DFT results

With PBEsol, we obtain for a 2D form of ordered MoS1.5Se0.5 a calculated band-gap energy of 1.72 eV.
Calculations on a sheet of W3MoS8 (+2% uniaxial strain in its plane, at right angles to a shortest lattice vector, other dimensions held) with GFN1-xTB (tight binding) yield a calculated band-gap energy of 1.70 eV.
Calculations on KMgBi (P4/nmm) with HSE06 yield a calculated band-gap energy of 1.09 eV. Measurements on it find a band gap of 0.02 eV (single crystal, 5.2 K, scanning tunnelling spectroscopy).
With LDA, we obtain for Cd2SSe (Cm) (Cm order with 56% unlike pairs) a calculated band-gap energy of 0.84 eV.
With LAK, we obtain for NiMn (P4/mmm) (on the lattice of PtMn) a calculated band-gap energy of 0.00 eV. Experimentally, unstrained NiMn (L1_0, P4/mmm) has a band gap of 0 eV (a metal, no gap).
Calculations on cubic perovskite SrSnO3 (at 16 GPa) with PBEsol0 yield a calculated band-gap energy of 4.54 eV. In the lab, SrSnO3 (Pnma) at ambient pressure shows a band gap of 3.93 eV.
Calculations on BaSc2ZrS4 (C2/m) (+1.5% biaxial strain in the (001) plane, other dimensions held) with PBE yield a calculated band-gap energy of 0.00 eV.
With PBE, we obtain for Mn2AlP2 (Cmmm) a calculated band-gap energy of 0.00 eV.
Calculations on Ge5Si (P3m1) (-1% biaxial strain in the (0001) plane) with RPBE yield a calculated band-gap energy of 0.35 eV.
Calculations on Li2SrTa2O7 (I4/mmm) (+1.2% biaxial strain in the (001) plane) with HSE03 yield a calculated band-gap energy of 3.36 eV. As measured, unstrained Li2SrTa2O7 (I4/mmm) has a band gap of 3.9 eV (powder, diffuse reflectance).
With PBE, we obtain for ordered Ga0.6Al0.4As0.6Sb0.4 (I-4m2) (at 6 GPa) a calculated band-gap energy of 0.47 eV.
Calculations on Cu2O (Pn-3m) (+1.5% uniaxial strain along [001], other dimensions held) with HSEsol yield a calculated band-gap energy of 1.85 eV. When unstrained Cu2O (cuprite, Pn-3m) is measured, the band gap is 2.17 eV.